First-principles data

According to SevenNet-l3i5 (machine-learned potential), Na₂MnCl₄ [Pbam] has a volume of 23.2 Å³/atom. In experiments on it, the volume is 22.66 Å³/atom (diffraction). At the GGA-PBE level, Au₄PbSnP₄ [Amm2] shows a volume of 21.4 Å³/atom.